Task: estimate the DFT (PBEsol) result for Fe3GaB in Pm-3m (no spin).
Answer: lattice parameter a 3.741 Å, mass density 7.866 g/cc and average nearest-neighbor distance 2.026 Å

Q: What does DFT (PBE) give for AlB2-type CrB2 in P6/mmm (at 16 GPa)?
A: The lattice parameter a is 2.915 Å, the lattice parameter c is 2.940 Å, the mass density is 5.648 g/cc, the average nearest-neighbor distance is 1.867 Å, the minimum distance from Cr to its nearest neighbors is 2.235 Å and the longest Cr bond length in the first coordination shell is 2.235 Å.
As measured, CrB2 (AlB2 type, P6/mmm) at ambient pressure has a density of 5.16 g/cm³ (X-ray density). As measured, CrB2 (θ, AlB2 type, P6/mmm) at ambient pressure has a = 2.969, c = 3.066 Å.

Q: What does r2SCAN meta-GGA give for MgTiO3 (magnesium titanium trioxide) in C2/m (+2% biaxial strain parallel to (001))?
A: The lattice parameter a is 11.38 Å, the lattice constant b is 3.008 Å, the lattice parameter c is 6.481 Å, the mass density is 3.738 g/cc, the average nearest-neighbor distance is 1.904 Å and the minimum distance from O to its nearest neighbors is 1.767 Å.
As measured, unstrained MgTiO3 (geikielite, ilmenite type, R-3) has a density of 3.896 g/cm³ (299 K, X-ray diffraction).

Q: What does DFT (PBEsol) give for HgZn3S2Te2 in P3m1 (-1% biaxial strain parallel to (0001))?
A: The lattice parameter a is 4.091 Å, the lattice parameter c is 27.32 Å, the mass density is 6.005 g/cc, the average nearest-neighbor distance is 2.444 Å, the minimum distance from Te to its nearest neighbors is 2.571 Å and the longest Te bond length in the first coordination shell is 2.777 Å.

Task: estimate the DFT (PBEsol) result for Pb2BiTaO6 in Amm2.
Answer: lattice parameter a 8.067 Å, lattice constant b 6.329 Å, lattice parameter c 6.519 Å, mass density 8.984 g/cc, average nearest-neighbor distance 2.068 Å and minimum distance from Ta to its nearest neighbors 1.849 Å

Task: estimate the DFT (PBE) result for PbZrS3 in Pnma (-1.2% biaxial strain parallel to (010)).
Answer: lattice parameter a 9.216 Å, lattice constant b 3.831 Å, lattice parameter c 13.91 Å, mass density 5.337 g/cc, average nearest-neighbor distance 2.590 Å and minimum distance from S to its nearest neighbors 2.519 Å
In the lab, PbZrS3 (Pnma) shows a = 9.013, b = 3.766, c = 13.924 Å (diffraction, on the paper's own axes).

Task: estimate the PBE+U result for CuFeMo2O8 in C2/c.
Answer: lattice parameter a 9.345 Å, lattice constant b 11.53 Å, lattice parameter c 4.972 Å and angle β between the conventional lattice vectors a and c 90.60 deg

Q: What does DFT (PBEsol) give for InAl3P4 in Pm (under 1 GPa)?
A: The lattice parameter a is 6.431 Å, the lattice constant b is 3.913 Å, the lattice parameter c is 6.778 Å, the mass density is 3.112 g/cc, the average nearest-neighbor distance is 2.373 Å and the minimum distance from P to its nearest neighbors is 2.328 Å.

Q: What does DFT (PBEsol) give for InAlPSb in Pmm2?
A: The lattice parameter a is 4.205 Å, the lattice constant b is 4.272 Å, the lattice parameter c is 6.007 Å, the mass density is 4.532 g/cc, the average nearest-neighbor distance is 2.522 Å and the minimum distance from P to its nearest neighbors is 2.437 Å.

Q: What does DFT (PBEsol) give for hcp Fe in P63/mmc (+1.5% biaxial strain in the (0001) plane)?
A: The lattice parameter a is 2.464 Å, the lattice parameter c is 3.810 Å, the mass density is 9.262 g/cc, the average nearest-neighbor distance is 2.377 Å, the minimum distance from Fe to its nearest neighbors is 2.377 Å and the longest Fe bond length in the first coordination shell is 2.464 Å.
As measured, unstrained Fe (Im-3m) has a density of 7870 kg/m³ (at STP).

Task: estimate the r2SCAN meta-GGA result for Ta2Nb3N5 in R-3m.
Answer: lattice parameter a 3.119 Å, lattice parameter c 38.22 Å, mass density 10.99 g/cc and average nearest-neighbor distance 2.192 Å

Q: What does DFT (PBE) give for In4Ga3P2As5 in R3m (-2.4% biaxial strain parallel to (0001))?
A: The lattice parameter a is 4.094 Å, the lattice parameter c is 73.22 Å, the mass density is 5.179 g/cc, the average nearest-neighbor distance is 2.516 Å, the minimum distance from Ga to its nearest neighbors is 2.471 Å and the longest Ga bond length in the first coordination shell is 2.501 Å.

Task: estimate the rev-vdW-DF2 result for PdSeS in Pca21 (+1% biaxial strain parallel to (001)).
Answer: lattice parameter a 5.837 Å, lattice constant b 5.742 Å, lattice parameter c 7.194 Å, mass density 5.991 g/cc, average nearest-neighbor distance 2.307 Å and minimum distance from Se to its nearest neighbors 2.274 Å

Q: What does DFT (PBEsol) give for Fe2CoNi in P-6m2 (+1% biaxial strain in the (11-20) plane)?
A: The lattice parameter a is 2.467 Å, the lattice parameter c is 8.195 Å, the mass density is 8.902 g/cc, the average nearest-neighbor distance is 2.433 Å, the minimum distance from Fe to its nearest neighbors is 2.433 Å and the longest Fe bond length in the first coordination shell is 2.503 Å.

Task: estimate the r2SCAN meta-GGA result for Mg2Zn3O5 in Cm (+1.2% biaxial strain parallel to (001)).
Answer: lattice parameter a 10.80 Å, lattice constant b 3.271 Å, lattice parameter c 7.881 Å, mass density 4.523 g/cc, average nearest-neighbor distance 1.972 Å and minimum distance from O to its nearest neighbors 1.962 Å

Q: What does rVV10 give for alpha-stannous sulfide?
A: The lattice parameter a is 11.49 Å, the lattice constant b is 4.064 Å, the lattice parameter c is 4.437 Å, the mass density is 4.833 g/cc, the average nearest-neighbor distance is 2.684 Å and the minimum distance from Sn to its nearest neighbors is 2.684 Å.
Measurements on SnS (Pnma) find a = 11.19, b = 3.98, c = 4.33 Å (295 K, synchrotron powder XRD, on the paper's own axes) and a density of 5.22 g/cm³ (herzenbergite).

Task: estimate the rev-vdW-DF2 result for HgAsNI2 in Amm2 (at 1.5 GPa).
Answer: lattice parameter a 3.926 Å, lattice constant b 10.37 Å, lattice parameter c 7.181 Å, mass density 6.173 g/cc, average nearest-neighbor distance 2.300 Å and minimum distance from Hg to its nearest neighbors 2.127 Å

Q: What does rev-vdW-DF2 give for PbWS2Se2 in P2/m (-1.6% axial strain in the [001] direction)?
A: The lattice parameter a is 5.688 Å, the lattice constant b is 3.406 Å, the lattice parameter c is 7.161 Å, the mass density is 7.394 g/cc, the average nearest-neighbor distance is 2.521 Å and the minimum distance from W to its nearest neighbors is 2.426 Å.

Task: estimate the DFT (PBE) result for PbHfO2S in P4/mmm (under 15 GPa).
Answer: lattice parameter a 4.031 Å, lattice parameter c 4.931 Å, mass density 9.322 g/cc, average nearest-neighbor distance 2.272 Å, minimum distance from S to its nearest neighbors 2.465 Å and longest S bond length in the first coordination shell 2.850 Å

Task: estimate the DFT (PBEsol) result for Cd3S2Se in C2/m.
Answer: lattice parameter a 16.88 Å, lattice constant b 3.879 Å, lattice parameter c 7.782 Å, mass density 6.426 g/cc, average nearest-neighbor distance 2.676 Å and angle β between the conventional lattice vectors a and c 103.0 deg

Q: What does DFT (PBEsol) give for Sc3InAl3N7 in I4mm?
A: The lattice parameter a is 3.103 Å, the lattice parameter c is 30.05 Å, the mass density is 4.920 g/cc, the average nearest-neighbor distance is 2.046 Å, the minimum distance from In to its nearest neighbors is 2.197 Å and the longest In bond length in the first coordination shell is 2.392 Å.

Task: estimate the DFT (PBE) result for Li2Co3B in P4332.
Answer: lattice parameter a 6.299 Å

Task: estimate the DFT (PBEsol) result for NiAs-type molybdenum mononitride (-0.75% axial strain in the [1-100] direction).
Answer: lattice parameter a 2.814 Å, lattice parameter c 5.645 Å, mass density 9.391 g/cc, average nearest-neighbor distance 2.153 Å, minimum distance from Mo to its nearest neighbors 2.153 Å and longest Mo bond length in the first coordination shell 2.156 Å
In the lab, unstrained MoN (hexagonal) shows a density of 9.18 g/cm³ (theoretical density).

Q: What does DFT (PBE) give for Pb2FeNbO6 in P4/mmm?
A: The lattice parameter a is 3.988 Å, the lattice parameter c is 8.203 Å, the mass density is 8.391 g/cc, the average nearest-neighbor distance is 2.131 Å, the minimum distance from Pb to its nearest neighbors is 2.682 Å and the longest Pb bond length in the first coordination shell is 3.049 Å.
In the lab, PbNb0.5Fe0.5O3 (alloy, rhombohedral perovskite, R3m) shows a density of 8.47 g/cm³ (ceramic, 298 K, X-ray density, X-ray diffraction).